First-principles data

Crystal, Space group, System, Theory, Remark, Result, observed
BeCu2GeSe2S2, C2, -, hybrid DFT (HSE06), -, V/N 18.8 Å^3/atom, -
strontium iridium nickel boride SrIrNiB2, #119, -, r²SCAN+rVV10, -, density of states within about 0.2 eV of the Fermi energy 0.331 states/eV per atom, -
lithium indium gallium oxide Li2InGaO4, #82, P = 12 GPa, hybrid DFT (HSE06), without LO-TO splitting, highest phonon wavenumber at q = 0 (without LO–TO splitting) 716 cm⁻¹, -
intermetallic MgZrIrMn, #216, -, DFT-PBEsol, -, magnetization M 0.79 μB/atom, -
MgAg2GeS4, P-42m, -, DFT (r2SCAN), -, V/N 22.4 Å^3/atom, -
Br2 Ca1 N2 Sr3, #166, -, DFT (r2SCAN), without LO-TO splitting, highest phonon wavenumber at q = 0 (without LO–TO splitting) 413 cm⁻¹, -
Sc2CuIn, P4/mmm, -, BLYP, without LO-TO splitting, highest phonon wavenumber at q = 0 (without LO–TO splitting) 210 cm⁻¹, -
HfZnGa2, C2/m, -, DFT-PBEsol, -, V/N 15.9 Å^3/atom, -
Ba2 I2 Mg1 Se2, #139, -, SevenNet-0 (machine-learned potential), -, Hill shear modulus 10.53 GPa; VRH-averaged elastic modulus E 28.09 GPa; C11 49.18 GPa; C12 23.69 GPa; C13 16.95 GPa; C33 42.33 GPa, -
ZrSiO4, I41/amd, -, hybrid DFT (HSE06), -, computed band gap 6.47 eV, band gap = 7.1 eV (estimate from synchrotron-excited luminescence spectra)
Mg2TiO4 (magnesium orthotitanate), #74, -, GW (G₀W₀@PBEsol), -, computed band gap 6.47 eV, -
TaAgAl, I4mm, -, HSE03, -, computed band gap 0.00 eV, -
AgGaSe2 (silver gallium selenide), #166, -, DFT (LDA), without LO-TO splitting, highest phonon wavenumber at q = 0 (without LO–TO splitting) 196 cm⁻¹, AgGaSe2 (I-42d): highest zone-centre phonon = 254.8 cm⁻¹ (Raman scattering)
N1 O1 P1, #9, biaxially strained by +2% in the (001) plane, hybrid DFT (HSE06), -, V/N 13.2 Å^3/atom, -
W2NbSb, P42/mmc, -, DFT (r2SCAN), -, V/N 17.1 Å^3/atom, -
TiWRu4Al2, P4/mmm, -, GAM, -, V/N 14.0 Å^3/atom, -
barium calcium bromide BaCa2Br6, #162, -, DFT (r2SCAN), -, "average electronic part of the relative permittivity 2.887; n_avg (long-wavelength limit, mean over directions) 1.699; refractive index difference n_e − n_o -0.018", -
Pt2 Se5 Te1 Zr1, #8, -, SCAN+rVV10, -, V/N 24.2 Å^3/atom, -
cadmium mercury selenide Cd2HgSe3, #156, -, DFT (r2SCAN), without LO-TO splitting, highest phonon wavenumber at q = 0 (without LO–TO splitting) 188 cm⁻¹, -
strontium cadmium fluoride SrCdF4, #88, -, vdW-DF2, -, V/N 15.9 Å^3/atom, -
B1 chromium monocarbide, -, biaxially strained by +1.6% in the (110) plane, DFT (LDA), -, magnetization M 0.00 μB/atom, -
orthorhombic nickel germanide, -, biaxially strained by +0.8% in the (010) plane, r²SCAN+SOC, -, density of states within about 0.2 eV of the Fermi energy 0.313 states/eV per atom; energy difference ΔE with respect to the unstrained lattice 0.749 meV per atom; mean biaxial stress (tension positive) 1.098 GPa, -
scandium rhodium silicide ScRh2Si2, #139, -, DFT (r2SCAN), -, e-ph resistivity at room temperature (I ∥ ab) 25.27 micro-ohm cm; phonon-limited resistivity along the c axis at room temperature 11.50 micro-ohm cm; electron-phonon coupling parameter 0.303; conduction-electron mean free path at room temperature 9.117 nm, -
Al3 As3 Bi2 In2, #44, -, DFT (r2SCAN), without LO-TO splitting, highest phonon wavenumber at q = 0 (without LO–TO splitting) 341 cm⁻¹, -
Ba2Te2SeS, P1, -1.2% biaxial strain in the (001) plane, DFT (r2SCAN), -, lowest optical phonon frequency at Γ (imaginary shown as negative) 33.20 cm⁻¹, -
titanium iridium boride Ti2IrB2, #127, -, SevenNet-0 (machine-learned potential), doubtful: it relaxed to a cell whose proportions differ from the given one's by over 8%, C44 134.1 GPa; Poisson's ratio ν_H in the Hill approximation 0.347; v_L (polycrystal) 6.421 km/s; S-wave velocity of the polycrystalline material 3.111 km/s; elastic Debye temperature θ_D 464.7 K, -
Zr2MoIn, P4/mmm, -, hybrid DFT (HSE06), -, computed band gap 0.00 eV, -
S1 Se3 Si2, #5, -, DFT-PBEsol, -, "lowest optical phonon frequency at Γ (imaginary shown as negative) 65.26 cm⁻¹; average electronic part of the relative permittivity 6.468; average lattice thermal conductivity at room temperature 4.891 W m-1 K-1; κ_l,avg (300 K, no isotope scattering) 5.064 W m-1 K-1; n_avg (long-wavelength limit, mean over directions) 2.543", -
Bi2 Ge1 Te4, #166, -, rVV10, -, computed direct band gap 0.496 eV, band gap = 0.18 eV
Hf2Zr4Ga3O3, P1, -, DFT-PBEsol, -, bulk modulus B 153 GPa, -
YLiGa, P63/mmc, at 4 GPa, DFT-PBEsol, without LO-TO splitting, highest phonon wavenumber at q = 0 (without LO–TO splitting) 444 cm⁻¹, -
Mg3BN3 (magnesium boron nitride), #123, -, PET-OMat-S (machine-learned potential), -, Hill shear modulus 54.10 GPa; VRH-averaged elastic modulus E 139.6 GPa; C11 244.1 GPa; C12 27.57 GPa; C13 56.03 GPa; C33 229.9 GPa, -